Computed values

DFT-PBEsol run on aluminium niobate [C2/c] (remark: without LO-TO splitting) finished: maximum zone-center phonon frequency (no LO-TO splitting) = 780 1/cm
DFT-PBEsol run on halite (table salt) (remark: without LO-TO splitting) finished: maximum zone-center phonon frequency (no LO-TO splitting) = 171 1/cm [experiment: NaCl (Fm-3m): highest zone-centre phonon = 164 cm⁻¹ (film, far-infrared transmission)]
DFT-PBEsol run on dolomite MgCaC2O6 (remark: without LO-TO splitting) finished: maximum zone-center phonon frequency (no LO-TO splitting) = 1441 1/cm [experiment: highest zone-centre phonon = 1441 cm⁻¹ (295 K, Raman)]
PET-MAD-S 1.6 (machine-learned potential) run on Al2CuRh [P3m1] (remark: without LO-TO splitting) finished: maximum zone-center phonon frequency (no LO-TO splitting) = 379 1/cm
DFT-PBEsol run on rock salt rubidium iodide [Fm-3m], P = 4 GPa (remark: without LO-TO splitting) finished: maximum zone-center phonon frequency (no LO-TO splitting) = 115 1/cm [experiment: RbI (Fm-3m): highest zone-centre phonon = 76 cm⁻¹ (film, far-infrared transmission)]
DFT-PBE run on α-tin [Fd-3m], P = 2 GPa (remark: without LO-TO splitting) finished: maximum zone-center phonon frequency (no LO-TO splitting) = 186 1/cm [experiment: Sn (diamond cubic (alpha-Sn), Fd-3m): highest zone-centre phonon = 198 cm⁻¹ (film, 300 K, Raman spectroscopy)]
SevenNet-l3i5 (machine-learned potential) run on Mo3Ti [P2/m] (remark: without LO-TO splitting) finished: maximum zone-center phonon frequency (no LO-TO splitting) = 219 1/cm
DFT-PBEsol run on SrAs [P-62m] (remark: without LO-TO splitting) finished: maximum zone-center phonon frequency (no LO-TO splitting) = 229 1/cm
DFT-PBEsol run on Ru2AgTi [I-4m2] (remark: without LO-TO splitting) finished: maximum zone-center phonon frequency (no LO-TO splitting) = 239 1/cm
DFT-PBEsol run on TiWCuNi [F-43m] (remark: without LO-TO splitting) finished: maximum zone-center phonon frequency (no LO-TO splitting) = 224 1/cm
DFT-PBEsol run on wurtzite ZnO [P63mc], at 8 GPa (remark: without LO-TO splitting) finished: maximum zone-center phonon frequency (no LO-TO splitting) = 569 1/cm [experiment: ZnO (P63mc): highest zone-centre phonon = 552 cm⁻¹ (the silent B1 mode, at 10 K, by inelastic neutron scattering, on a single crystal)]
DFT (LDA) run on SnCuSc [F-43m] (remark: without LO-TO splitting) finished: maximum zone-center phonon frequency (no LO-TO splitting) = 241 1/cm